Calculated properties

When Ni3Sn4 (space group C2/m, #12) (at p = 3 GPa) is calculated with DFT-PBE, the mean atomic volume is 17.8 Å³/atom. Experiment gives Ni3Sn4 (C2/m) at ambient pressure a volume of 17.86 Å³/atom (diffraction).